crystal & symmetry & case & method & remark & result & experimental value \\
\hline
Ga2SeS & Cm, no. 8 & - & optB88-vdW & - & calculated width of the largest electronic gap close to EF 1.207 eV; calculated highest occupied to lowest unoccupied eigenvalue gap 1.207 eV & - \\
Cr3GaTiSe8 & R3m, no. 160 & neutral selenium interstitial (Se_i), 26 atoms per supercell & HSE06 hybrid DFT & - & calculated width of the largest electronic gap close to EF 0.536 eV; calculated highest occupied to lowest unoccupied eigenvalue gap 0.536 eV; net magnetic moment of the simulation cell (spin only) 18 Bohr magnetons; highest spin moment of any atom 3.175 Bohr magnetons & - \\
Sc2PbHfO6 & R3, no. 146 & neutral hafnium-on-lead antisite (Hf_Pb), 40 atoms per supercell & r²SCAN+rVV10 & - & calculated width of the largest electronic gap close to EF 3.329 eV; calculated highest occupied to lowest unoccupied eigenvalue gap 0.458 eV & - \\
Ba2HgS3 & Pnma, no. 62 & antimony-on-sulfur substitution (Sb_S) (site 1 of 3), 1/24 substitution & HSE06 hybrid DFT & - & calculated width of the largest electronic gap close to EF 1.036 eV; calculated highest occupied to lowest unoccupied eigenvalue gap 1.036 eV; net magnetic moment of the simulation cell (spin only) 1 Bohr magnetons; highest spin moment of any atom 0.375 Bohr magnetons & - \\
Li2TaNbO6 & Pmm2, no. 25 & neutral niobium-on-tantalum antisite (Nb_Ta), 40 atoms per supercell & r²SCAN50 & - & calculated width of the largest electronic gap close to EF 6.721 eV; calculated highest occupied to lowest unoccupied eigenvalue gap 6.721 eV & - \\
Ag3PS4 & Pmn21, no. 31 & iodine-on-sulfur substitution (I_S) (site 2 of 3), 1/16 substitution & DD-r²SCANH & - & calculated width of the largest electronic gap close to EF 1.369 eV; calculated highest occupied to lowest unoccupied eigenvalue gap 1.369 eV; net magnetic moment of the simulation cell (spin only) 1 Bohr magnetons; highest spin moment of any atom 0.232 Bohr magnetons & undoped Ag3PS4 (Pmn21): optical gap 2.43 eV (at room temperature, by diffuse reflectance) \\
Mg2TiSiN4 & Pmn21, no. 31 & phosphorus-on-nitrogen substitution (P_N) (site 1 of 3), 1/16 substitution & HLE17 & - & calculated width of the largest electronic gap close to EF 1.807 eV; calculated highest occupied to lowest unoccupied eigenvalue gap 1.807 eV & - \\
Mg2SiO4 & P-3m1 & - & HSE06 hybrid DFT & - & calculated width of the largest electronic gap close to EF 6.714 eV; calculated highest occupied to lowest unoccupied eigenvalue gap 6.714 eV & Mg2SiO4 (forsterite, Pnma): optical gap 7.5 eV (single crystal, onset of absorption, possibly excitonic, band gap may be higher, optical transmission) \\
orthorhombic LaTaO4 & - & niobium-on-tantalum substitution (Nb_Ta), 1/4 substitution & DFT-LDA & - & calculated width of the largest electronic gap close to EF 3.222 eV; calculated highest occupied to lowest unoccupied eigenvalue gap 3.222 eV & - \\
2H ε-GaSe & - & platinum-on-selenium substitution (Pt_Se) (site 2 of 2), Pt doping level: 6.25% & HSE06 hybrid DFT & - & calculated width of the largest electronic gap close to EF 1.278 eV; calculated highest occupied to lowest unoccupied eigenvalue gap 1.278 eV & undoped GaSe (P-6m2): band gap 2.03 eV (300 K, quoted from Bube 1960) \\
KCdSbCl6 & P312 & - & HSE06 hybrid DFT & - & calculated width of the largest electronic gap close to EF 4.281 eV; calculated highest occupied to lowest unoccupied eigenvalue gap 4.281 eV & - \\
Li2O & Fm-3m, no. 225 & tin-on-lithium substitution (Sn_Li), Sn doping level: 3.12% & HSE06 hybrid DFT & - & calculated width of the largest electronic gap close to EF 2.504 eV; calculated highest occupied to lowest unoccupied eigenvalue gap 0.000 eV; net magnetic moment of the simulation cell (spin only) 1 Bohr magnetons; highest spin moment of any atom 0.234 Bohr magnetons & undoped Li2O (Fm-3m): band gap 8.0 eV (single crystal) \\
SrRuOsO6 & P312, no. 149 & sulfur-on-oxygen substitution (S_O), S doping level: 16.7% & HSE06 hybrid DFT & doubtful & calculated width of the largest electronic gap close to EF 1.161 eV; calculated highest occupied to lowest unoccupied eigenvalue gap 1.161 eV; net magnetic moment of the simulation cell (spin only) 0.000 Bohr magnetons; highest spin moment of any atom 1.957 Bohr magnetons & - \\
Bi4Ge3O12 & I-43d, no. 220 & silver-on-germanium substitution (Ag_Ge), 1/6 substitution & GGA-PBEsol & - & calculated width of the largest electronic gap close to EF 2.281 eV; calculated highest occupied to lowest unoccupied eigenvalue gap 0.000 eV & undoped Bi4Ge3O12 (eulytite, I-43d): band gap 4.1 eV (298 K, approximate) \\
AgCuFe2O4 & P-6m2 & Mn substituting for Ag, 1 in 4 & HISS & - & calculated width of the largest electronic gap close to EF 1.325 eV; calculated highest occupied to lowest unoccupied eigenvalue gap 0.440 eV; net magnetic moment of the simulation cell (spin only) 44 Bohr magnetons; highest spin moment of any atom 4.233 Bohr magnetons & - \\
ZnTe & P6422, no. 181 & - & GW (G0W0 from r²SCAN) & - & calculated width of the largest electronic gap close to EF 1.500 eV; calculated highest occupied to lowest unoccupied eigenvalue gap 1.500 eV & ZnTe (F-43m): band gap 2.39 eV (2 K) \\
monoclinic Ba2BiTaO6 & - & lithium-on-bismuth substitution (Li_Bi), 1/4 substitution & HSE06 hybrid DFT & - & calculated width of the largest electronic gap close to EF 1.705 eV; calculated highest occupied to lowest unoccupied eigenvalue gap 1.307 eV & Ba2BiTaO6 (R-3): band gap 3.2 eV (film, 40 nm, optical absorption) \\
MgCdSeTe & Cc, no. 9 & neutral vacancy on the cadmium sublattice (V_Cd), 32 atoms per supercell & HSE06 hybrid DFT & - & calculated width of the largest electronic gap close to EF 2.042 eV; calculated highest occupied to lowest unoccupied eigenvalue gap 2.042 eV & - \\
α-quartz GeO2 & P3121 & - & DFT-LDA & - & calculated width of the largest electronic gap close to EF 3.460 eV; calculated highest occupied to lowest unoccupied eigenvalue gap 3.460 eV & band gap 6.6 eV (hexagonal, quartz type) \\
Ba2WO5 & Pnma, no. 62 & phosphorus-on-oxygen substitution (P_O) (site 3 of 4), 1/20 substitution & HSE06 hybrid DFT & doubtful: a missing or small moment may come from starting with too little spin, or none & calculated width of the largest electronic gap close to EF 1.484 eV; net magnetic moment of the simulation cell (spin only) 0.000 Bohr magnetons; highest spin moment of any atom 0.000 Bohr magnetons & undoped Ba2WO5 (Pnma): band gap 3.9 eV (powder, UV-vis diffuse reflectance) \\
wolframite-type ScTaO4 & - & silver-on-scandium substitution (Ag_Sc), Ag doping level: 12.5% & PBE0 & - & calculated width of the largest electronic gap close to EF 3.326 eV; calculated highest occupied to lowest unoccupied eigenvalue gap 2.836 eV; net magnetic moment of the simulation cell (spin only) 2 Bohr magnetons; highest spin moment of any atom 0.890 Bohr magnetons & - \\
CdZnSeTe & I212121, no. 24 & - & HISS & - & calculated width of the largest electronic gap close to EF 1.932 eV; calculated highest occupied to lowest unoccupied eigenvalue gap 1.932 eV & - \\
HgAl2S4 & I-4 & - & DFT-LDA & - & calculated width of the largest electronic gap close to EF 2.172 eV; calculated highest occupied to lowest unoccupied eigenvalue gap 2.172 eV & - \\
Al7P2As5 & Imm2 & neutral As vacancy (site 3 of 3), 28-atom cell & HSE06 hybrid DFT & - & calculated width of the largest electronic gap close to EF 0.847 eV; calculated highest occupied to lowest unoccupied eigenvalue gap 0.304 eV; net magnetic moment of the simulation cell (spin only) 1 Bohr magnetons; highest spin moment of any atom 0.095 Bohr magnetons & - \\
GaAl7P8 & P3m1, no. 156 & - & WC & - & calculated width of the largest electronic gap close to EF 1.637 eV; calculated highest occupied to lowest unoccupied eigenvalue gap 1.637 eV & - \\
SrAs2S4 & P1, no. 1 & neutral copper interstitial defect (Cu_i), 35 atoms per supercell & AM05 & - & calculated width of the largest electronic gap close to EF 0.740 eV; calculated highest occupied to lowest unoccupied eigenvalue gap 0.000 eV & - \\
B1 MgSe & - & silicon-on-selenium substitution (Si_Se), 1/27 substitution & HSE06 hybrid DFT & doubtful & calculated width of the largest electronic gap close to EF 0.478 eV; calculated highest occupied to lowest unoccupied eigenvalue gap 0.478 eV & undoped MgSe (zincblende, F-43m): band gap 4.0 eV \\
Pb6S5Se & Pmmm, no. 47 & neutral selenium-on-sulfur antisite (Se_S) (site 1 of 3), 24 atoms per supercell & HSE06 hybrid DFT & - & calculated width of the largest electronic gap close to EF 0.782 eV; calculated highest occupied to lowest unoccupied eigenvalue gap 0.782 eV & - \\
PbTi3O7 & P21/m, no. 11 & - & HSE12s & - & calculated width of the largest electronic gap close to EF 3.463 eV; calculated highest occupied to lowest unoccupied eigenvalue gap 3.463 eV & - \\
KAt & Fm-3m, no. 225 & - & r²SCAN+D3(BJ) & - & calculated width of the largest electronic gap close to EF 3.647 eV; calculated highest occupied to lowest unoccupied eigenvalue gap 3.647 eV & - \\
KLaS2 & R-3m, no. 166 & yttrium-on-lanthanum substitution (Y_La), 1/7 substitution & HSE06 hybrid DFT & - & calculated width of the largest electronic gap close to EF 3.489 eV; calculated highest occupied to lowest unoccupied eigenvalue gap 3.489 eV & KLaS2 (R-3m): band gap 3.82 eV (doped, band edge in photoluminescence excitation) \\
Cs4Rb2SbBi & P-6m2, no. 187 & - & TASK & - & calculated width of the largest electronic gap close to EF 1.759 eV; calculated highest occupied to lowest unoccupied eigenvalue gap 1.759 eV & - \\